We ran r²SCAN on La2CoIn5Ga5 (I-4m2) (+1% biaxial strain in the (100) plane) and found that its DOS within ~0.4 eV of EF is 0.305 states/eV per atom, its elastic strain energy is 1.049 meV per atom and its avg. in-plane stress (+ = tension) is 0.785 GPa.
When La4Rh6Ni6Si (Im-3m) is calculated with GGA-PBE, the maximum local spin moment is 0.300 μB.
When TiSiO4 (titanium orthosilicate) (Pmma) is calculated with rigid-ion Morse (force field), the volume per atom is 20.0 Å³/atom.
When NiAs2 (nickel diarsenide) (C2/c) (uniaxially strained by +2% along [001]) is calculated with GGA-PBE, the elastic strain energy is 5.608 meV per atom and the uniaxial stress (+ tensile, − compressive) is 4.899 GPa.
We ran r²SCAN on wurtzite magnesium oxide (using the ZnO cell parameters) (remark: without LO-TO splitting) and found that its highest Γ-point phonon frequency is 551 cm-1. When unstrained MgO (rocksalt, Fm-3m) is measured, the highest zone-centre phonon is 396 cm⁻¹ (single crystal, 300 K, infrared spectroscopic ellipsometry).
When Mg2TiGeO6 (R3) is calculated with GGA-PBE, the volume per atom is 10.3 Å³/atom.
We ran SCAN on CaPb3 (Pm-3m) (remark: doubtful) and found that its DOS within ~0.2 eV of EF is 0.352 states/eV per atom and its average electron speed at the Fermi level is 5.563 10⁵ m/s.
We ran r²SCAN on WTaIrPt (Pmm2) and found that its first-shell Ta bond distance (max.) is 2.863 Å.